Computed values

| formula | space group | system | observed | method | remark | result |
|---|---|---|---|---|---|---|
| coesite (SiO2) | C2/c | -2.4% uniaxial strain along [001] | - | HSE | - | longest distance from Si to its first shell of neighbours 1.621 Å |
| hexagonal Mg2O5Sc2 | P63/mmc | - | - | SevenNet-l3i5 (machine-learned potential) | - | shear modulus (Hill average) 54.76 GPa; Young's modulus (Hill average) 145.3 GPa; elastic constant C11 232.7 GPa; elastic constant C12 143.5 GPa; elastic constant C13 72.34 GPa; elastic constant C33 229.0 GPa |
| Ni2AgIn2 | P3m1 | - | - | GGA-PBEsol | - | lattice constant a 4.284 Å; lattice constant c 5.233 Å; density 9.080 g/cm³; mean distance to the nearest neighbour 2.561 Å |
| rhombohedral hexalithium uranate | R-3m | +2% isotropic strain within the (0001) plane | - | r2SCAN+D4 | doubtful | hole mass (harmonic mean over directions) 2.503 m_e |
| C12H8Br2AuN4 | P-1 | - | - | N12 | doubtful: a missing or small moment may come from starting with too little spin, or none | density of states within about 0.4 eV of the Fermi level 0.104 states/eV per atom |
| TiTaNiGa5 | P4/mmm | on the lattice of TiTaNiAl5 | - | HSE12 | - | density of states within about 0.2 eV of the Fermi level 0.276 states/eV per atom; spin polarisation near the Fermi level -15.32 %; largest spin moment on one atom 1.254 μB |
| β-silver gallium oxide | - | strained +3.6% in shear between [001] and [010] | - | HSE | - | onset of strong absorption (10 per μm) 4.359 eV; reflectance at 589 nm 12.07 %; refractive index at 589 nm 2.059; extinction coefficient at 589 nm 0.091; refractive index at 193 nm 1.970; extinction coefficient at 193 nm 0.447 |
| PdHgIn4 | P4/mmm | on the lattice of PdZnIn4 | - | GGA-PBEsol | - | bulk modulus 93 GPa |
| monoclinic Li2O3Ta | C2/m | Imm2-ordered | - | GGA-PBEsol | - | density of states within about 0.4 eV of the Fermi level 0.190 states/eV per atom; energy relative to the C2/m order -19.32 meV/atom |
| tetragonal La2MnNi3Sn4 | P-4m2 | - | - | MS-B86bl | not the ground state | net moment 0.40 μB per atom |
| monoclinic AlN2Sc | Cm | - | - | DFT-LDA | doubtful: it includes the strain energy of another functional's geometry | energy of formation -1.84 eV per atom |
| WMoTe4 | Cmm2 | - | - | rev-vdW-DF2 | - | volume 26.1 Å³ per atom |
| tetragonal Cu3Ti2 | I4/mmm | +0.5% isotropic strain within the (001) plane | - | GGA-PBEsol | - | strain normal to the (001) plane -0.686 % |
| Ti2W3Ni | C2 | - | - | GGA-PBEsol | - | lowest optical phonon at the zone centre (negative if imaginary) 52.87 cm⁻¹ |
| monoclinic BaSb3 | P21/c | - | - | revPBE0 | - | computed smallest direct gap 1.737 eV; median energy of the optical transitions 3.453 eV |
| tetragonal Cl5MoORb2 | I4mm | - | - | GGA-PBEsol | doubtful | mean electron mass 1.68 electron masses |
| C5FeO5 | C2/c | - | volume 16.01 Å³/atom (diffraction) | SevenNet-0+D3(BJ) (machine-learned potential) | - | volume 14.8 Å³ per atom |
| monoclinic SbSc3Se2Te4 | Pm | - | - | DFT-LDA | - | computed band gap 0.52 eV |
| tetragonal Se2Zr3 | I4/mmm | pressurized to 1.5 GPa | - | HSE06+D3(BJ) | - | density of states within about 0.2 eV of the Fermi level 0.292 states/eV per atom |
| trigonal LuO9Sc2Y3 | P3m1 | - | - | GGA-PBEsol | - | volume 12.3 Å³ per atom |
| tetragonal Cr5Ir | P4/mmm | - | - | DFT-LDA | - | density of states within about 0.2 eV of the Fermi level 1.063 states/eV per atom; spin polarisation near the Fermi level 2.45 % |
| Sc2ZrPd | P4/mmm | -1% biaxial strain in the (001) plane | - | LAK | doubtful: the average over energy may be far from the value at the Fermi level itself, and can even change the other way | density of states within about 0.2 eV of the Fermi level 1.048 states/eV per atom |
| monoclinic Ca2GeS4 | P21/m | uniaxial [001] strain of -2.4% | - | revPBE0 | - | computed smallest direct gap 4.148 eV |
| tetragonal GePbPd5 | P4/mmm | - | - | HSEsol | - | computed band gap 0.00 eV |
| trigonal AuCuNiSn2 | P3m1 | - | - | HSE | - | density of states within about 0.2 eV of the Fermi level 0.237 states/eV per atom; shear modulus (Hill average) 39.86 GPa; Young's modulus (Hill average) 106.6 GPa; elastic constant C11 159.9 GPa; elastic constant C12 91.11 GPa; elastic constant C13 68.72 GPa |
| Co5Cu2Al7 | P4/mmm | - | - | GGA-PBEsol | - | volume 11.7 Å³ per atom |
| monoclinic Te4Ti3 | C2/m | pressurized to 4.5 GPa | - | SevenNet-0 (machine-learned potential) | - | volume 22.5 Å³ per atom |
| orthorhombic C3Ti3Zr | Cmcm | constrained to the Ti3VC3 lattice | - | SOGGA | - | density of states within about 0.4 eV of the Fermi level 0.393 states/eV per atom |
| rhombohedral CdMgO4Zn2 | R3m | uniaxial ε_[0001] = +2%, ε_⊥ = 0 | - | GGA-PBEsol | - | computed smallest direct gap 0.381 eV |
| tetragonal Lu3Ni2Pd | P4/mmm | - | - | r²SCAN | - | bulk modulus 106 GPa |
| orthorhombic CaO3Zn2 | Immm | constrained to the SrZn2O3 lattice | - | mBJ | - | mean electron mass 0.39 electron masses |
| orthorhombic Ge4Nb2TiZr3 | Amm2 | strained +4.5% in shear between [001] and [010] | - | r2SCAN+SOC | - | density of states within about 0.2 eV of the Fermi level 0.455 states/eV per atom |